Simulation summary

Within PW91, Cd₄SeTe₃ (P3m1, trigonal) (+1% biaxial strain in the (0001) plane) is found to have an electron effective mass of 0.05 m0.
Within GFN1-xTB (tight binding), 4H-germanium (P6₃/mmc, hexagonal) (-1% biaxial strain in the (0001) plane) is found to have a theoretical band gap of 0.00 eV.
MnFeNi₆ (Cmmm, orthorhombic) was studied in MACE-MPA-0 (machine-learned potential) (remark: without LO-TO splitting), where its maximum zone-center phonon frequency (no LO-TO splitting) equals 268 cm^-1.
HfTiSe₄ (P2₁/m, monoclinic) was studied in PBEsol+U+D3(BJ)-ATM, where its cell volume per atom equals 20.5 A^3/atom.
A 2D slab of stannic sulfide (SnS₂) (+1% biaxial strain in its plane) was studied in TPSS, where its electron effective mass equals 0.39 m0.
Li₄Ag₂ZnGa (R3m, rhombohedral) was studied in MACE-MPA-0 (machine-learned potential) (remark: without LO-TO splitting), where its maximum zone-center phonon frequency (no LO-TO splitting) equals 362 cm^-1.
VTi₃Si₈ (Amm2, orthorhombic) was studied in DFT (LDA), where its theoretical band gap equals 0.00 eV.
Nowotny–Juza lithium zinc phosphide was studied in DFT-PBEsol, where its cell volume per atom equals 15.2 A^3/atom. Experimentally, it has a volume of 16.08 Å³/atom (diffraction).
Within PBE+D3, Ge₂CO₂ (I4̄m2, tetragonal) is found to have a theoretical band gap of 1.42 eV.
Ni₂Ti₂N₃F₃ (R3, rhombohedral) (-2% biaxial strain in the (0001) plane) was studied in DFT-PBE, where its cell volume per atom equals 11.2 A^3/atom.
Within GFN1-xTB (tight binding), zinc-blende AlAs (F-43m) (+4.5% shear strain between [001] and [110]) is found to have an E_strained − E_unstrained of 5.192 meV per atom and a σ_shear of 1.710 GPa.
Within DFT-PBE, Li₄YTaO₆ (C2, monoclinic) (remark: doubtful: it includes the strain energy of another functional's geometry) is found to have a ΔHf of -2.67 eV/atom.
A-type gadolinium sesquioxide (+2.4% uniaxial strain along [0001], other dimensions held) was studied in DFT-PBE, where its average nearest-neighbor distance equals 2.334 angstrom, its minimum first-shell coordination distance d_min of Gd equals 2.256 angstrom and its maximum distance from Gd to its first-shell neighbors equals 2.646 angstrom.
Within PET-OMat-S (machine-learned potential), NiCuBC (Amm2) is found to have a cell volume per atom of 8.6 A^3/atom.
Nb2CGe MAX phase (P63/mmc) was studied in DFT (LDA) (remark: doubtful: it includes the strain energy of another functional's geometry), where its ΔHf equals -0.62 eV/atom.
Within DFT (LDA), zinc silicon nitride (ZnSiN₂) (R3m, rhombohedral) (remark: without LO-TO splitting) is found to have a maximum zone-center phonon frequency (no LO-TO splitting) of 1023 cm^-1.
InAlP2 (P-4m2) was studied in GFN1-xTB (tight binding), where its cell volume per atom equals 23.8 A^3/atom.
Within hybrid DFT (HSE06), mercury(II) telluride (HgTe) (P3₂21, trigonal) (+0.75% biaxial strain in the (0001) plane) is found to have a theoretical smallest valence-to-conduction band gap at the same k-point of 0.943 eV. Experiment gives unstrained HgTe (F-43m) a band gap of 0 eV (a semimetal, at an unstated temperature).
Within PET-OMat-S (machine-learned potential), NiHgZn₂ (P4/mmm, tetragonal) (remark: without LO-TO splitting) is found to have a maximum zone-center phonon frequency (no LO-TO splitting) of 206 cm^-1.
Within DFT-PBE, TiCoGe (P6̄2m, hexagonal) (-0.75% biaxial strain in the (0001) plane) is found to have a unit-cell edge length a of 6.130 angstrom, a cell parameter along the c axis of 3.784 angstrom, a theoretical density of 7.258 g/cm³, an average nearest-neighbor distance of 2.461 angstrom, a minimum first-shell coordination distance d_min of Ge of 2.375 angstrom and a maximum distance from Ge to its first-shell neighbors of 2.663 angstrom. In the lab, unstrained TiCoGe (Fe2P type, P-62m) shows a = 6.222, c = 3.728 Å.
Rb₂AgCrF₆ (Fm3̄m, cubic) (-1% uniaxial strain along [110]) was studied in SevenNet-0 (machine-learned potential), where its cell volume per atom equals 17.1 A^3/atom.
Within DFT-PBEsol, rocksalt caesium chloride (Fm3̄m, cubic) (+0.5% uniaxial strain along [111]) (remark: without LO-TO splitting) is found to have a maximum zone-center phonon frequency (no LO-TO splitting) of 98 cm^-1. When CsCl (Pm-3m) is measured, the highest zone-centre phonon is 101 cm⁻¹ (film, far-infrared transmission).
Within r²SCAN+D3(BJ), CdIn2SnO6 (P-6m2) is found to have a N(E) within ~0.2 eV of EF of 0.097 states/eV per atom.
A 2D slab of WMoS₄ (+1.5% uniaxial strain in its plane, at right angles to a shortest lattice vector, other dimensions held) was studied in GFN1-xTB (tight binding), where its harmonic average of the effective mass of holes over crystal directions equals 1.087 m0, its E_strained − E_unstrained equals 2.040 meV per atom and its uniaxial membrane stress (negative in compression) equals 1.409 N/m.
Within r²SCANh, Si5Ge3 (P-43m) (-0.75% uniaxial strain along [110]) is found to have a theoretical smallest valence-to-conduction band gap at the same k-point of 1.060 eV.
Fe₂Mn (P3̄m1, trigonal) was studied in PET-OMat-S (machine-learned potential) (remark: not the ground state; without LO-TO splitting), where its maximum zone-center phonon frequency (no LO-TO splitting) equals 238 cm^-1.
Within PET-OMAD-S (machine-learned potential), CdZn5O6 (P3m1) is found to have a cell volume per atom of 12.4 A^3/atom.
Within mBJ, K₃CrF₆ (Fm3̄m, cubic) is found to have a magnetic moment per atom of 0.30 μ_B/atom.
Ge₂CO₆ (C2, monoclinic) was studied in MACE-MPA-0+D3(BJ) (machine-learned potential) (remark: without LO-TO splitting), where its maximum zone-center phonon frequency (no LO-TO splitting) equals 970 cm^-1.
Within DFT (LDA), Nb2O5 (I4/mmm) is found to have a theoretical smallest valence-to-conduction band gap at the same k-point of 0.959 eV. As measured, Nb2O5 (orthorhombic, Pbam) has a band gap of 3.5 eV.
LaPt₂Zn (P6₃/mmc, hexagonal) (on the lattice of LaNi2Zn) was studied in DFT-PBEsol, where its average nearest-neighbor distance equals 2.617 angstrom and its mean bond length between the Pt site and its 7 nearest neighbours equals 2.560 angstrom.
Within DFT-PBE, a 2D slab of zirconium(IV) selenide (ZrSe₂) (-1.2% uniaxial strain along a shortest lattice vector) is found to have a lowest zone-center optical phonon frequency (negative if imaginary) of 92.85 cm^-1.